scheelite-type BaMoO4 (space group I41/a, #88), r²SCAN-relaxed geometry / AFQMC (remark: in a supercell of 12 atoms, carried to the infinite crystal by the RPA) / V/N 16.6 A^3/atom; vs measured: volume 16.67 Å³/atom (298 K, diffraction)
ZnCo2O4 (space group Fd-3m) / r²SCAN / V/N 9.4 A^3/atom
α-MnMoO4 / MS2 / V/N 14.1 A^3/atom; vs measured: volume 14.23 Å³/atom (diffraction)
green phase BaHo2CuO5 / revPBE / V/N 14.2 A^3/atom; vs measured: volume 13.67 Å³/atom (diffraction)